PBEsol run on SnPbIn2Rb2 (No. 99) (remark: doubtful) finished: density of states within about 0.2 eV of the Fermi energy = 0.201 states/eV per atom
LDA run on In2PSb (No. 115), at 3 GPa finished: density of states within about 0.2 eV of the Fermi energy = 0.377 states/eV per atom, average Fermi velocity = 10.09 10⁵ m/s
MACE-MPA-0+D3(BJ) (machine-learned potential) run on C14H8ClNO2 (No. 19), at 3 GPa (remark: doubtful: it relaxed to a cell whose proportions differ from the given one's by over 8%) finished: atomic volume = 10 Å^3/atom; vs observed: C14H8ClNO2 (P212121) at ambient pressure: volume 10.99 Å³/atom (294 K, diffraction)
PBEsol run on CdCoMnSi (No. 99), +1.2% biaxial strain in the (100) plane finished: net spin moment = 0.6 μ_B/atom
PBEsol run on Ga2Si2O7 (No. 12), -2.4% uniaxial strain along [001] finished: average electron effective mass = 0.38 m₀
MACE-MPA-0 (machine-learned potential) run on Ca3Ga3Si2TaO14 (No. 150) finished: ΔH_f = -2.8 eV/atom
optPBE-vdW run on NiLaO2 (No. 123) finished: density of states within about 0.2 eV of the Fermi energy = 0.320 states/eV per atom, average Fermi velocity = 4.611 10⁵ m/s, spin polarisation in the vicinity of the Fermi level = -12.60 %, maximum spin magnetic moment on a single atom = 0.139 μ_B
rSCAN run on CrB-type niobium monoboride, +0.75% biaxial strain in the (001) plane finished: atomic volume = 12 Å^3/atom; vs observed: unstrained NbB (Cmcm): volume 11.39 Å³/atom (diffraction)
LDA run on CoV (No. 221), +3% uniaxial strain along [111] finished: net spin moment = 0.8 μ_B/atom
PBEsol run on zincblende magnesium telluride, -0.5% biaxial strain in the (110) plane (remark: without LO-TO splitting) finished: top zone-centre optical mode = 241 1/cm; vs observed: unstrained MgTe (phase not stated): zone-centre TO phonon 235 cm⁻¹ (300 K, Raman spectroscopy)
HSE06 run on WTi5 (No. 191) finished: computed band-gap energy = 0.0 eV
PBEsol run on Sn2Pu (No. 65) finished: density of states within about 0.4 eV of the Fermi energy = 2.304 states/eV per atom, maximum spin magnetic moment on a single atom = 5.153 μ_B
MACE-MPA-0 (machine-learned potential) run on ZnHg2Mg2Te5 (No. 119) finished: ΔH_f = -0.5 eV/atom
PBEsol run on SrLi6Zn4 (P-6m2), on the lattice of SrMg6Zn4 finished: elastic stiffness constant C33 = 21.85 GPa, elastic stiffness constant C44 = 12.19 GPa, isotropic Poisson ratio (VRH) = 0.299, speed of sound (longitudinal, polycrystalline) = 3.176 km/s, transverse sound velocity v_t of the polycrystalline aggregate = 1.702 km/s, θ_D from the mean sound velocity = 205.6 K
r2SCAN run on ZnCoBa2O2S2 (No. 156), +1.2% biaxial strain in the (0001) plane finished: atomic volume = 21 Å^3/atom
r2SCAN run on CuLaBaS2Se (No. 63) finished: computed band-gap energy = 1.6 eV
PBEsol run on BiFeO (No. 166) (remark: doubtful: it relaxed to a cell whose proportions differ from the given one's by over 8%) finished: atomic volume = 17 Å^3/atom
PBEsol run on La3Cu (Pnma), -0.75% biaxial strain in the (001) plane finished: density of states within about 0.4 eV of the Fermi energy = 1.274 states/eV per atom, ΔE vs. the undeformed cell = 0.628 meV/atom, average in-plane normal stress (+ tensile, − compressive) = -0.452 GPa
HSE06 run on SiGe (No. 187), +0.75% biaxial strain in the (10-10) plane finished: atomic volume = 22 Å^3/atom
rev-vdW-DF2 run on Ge3Si3C4 (No. 160), at 2 GPa finished: atomic volume = 13 Å^3/atom
PET-OMat-S (machine-learned potential) run on titanium(II) selenide (No. 187), on the lattice of ZrSe finished: G_VRH = 49.99 GPa, Hill Young's modulus E_H = 114.9 GPa, elastic stiffness constant C11 = 108.9 GPa, elastic stiffness constant C12 = 22.89 GPa, elastic stiffness constant C13 = 21.92 GPa, elastic stiffness constant C33 = 144.6 GPa
RS-DDH run on C12H11Cl3CoN6 (P-1), at 1 GPa finished: net spin moment = 0.1 μ_B/atom
HSE06 run on CsIBr (No. 8), Cm order with 100% unlike pairs finished: computed band-gap energy = 2.8 eV
WC run on Al4Cu4Se7S (No. 44) finished: computed minimum vertical band gap = 0.905 eV
r2SCAN run on TiCo2Sn (P4/mmm) finished: atomic volume = 14 Å^3/atom; vs observed: TiCo2Sn (Fm-3m): volume 14.02 Å³/atom (diffraction)
HSE06 run on NbGeW2Si2 (Amm2) finished: atomic volume = 15 Å^3/atom
r2SCAN run on CuSr2SeO6 (No. 87) finished: maximum spin magnetic moment on a single atom = 0.639 μ_B
rev-vdW-DF2 run on Sn2MoS3Se3 (No. 146) finished: atomic volume = 24 Å^3/atom
HSE12s run on Ge2Zn2SeTe3 (No. 156) finished: computed band-gap energy = 0.5 eV
HSE06+D3 run on elemental sulfur (No. 15), +1.5% shear strain between [010] and [001] finished: mean nearest-neighbour distance = 1.970 Å, minimum first-shell distance around S = 1.970 Å, maximum first-shell bond length around sulfur = 2.142 Å
MACE-MPA-0 (machine-learned potential) run on In2Ta3Hf3 (No. 107) finished: elastic stiffness constant C44 = 77.92 GPa, isotropic Poisson ratio (VRH) = 0.337, speed of sound (longitudinal, polycrystalline) = 3.632 km/s, transverse sound velocity v_t of the polycrystalline aggregate = 1.800 km/s, θ_D from the mean sound velocity = 220.1 K
r2SCAN run on Ga5AlCu2Gd2 (No. 38) finished: atomic volume = 18 Å^3/atom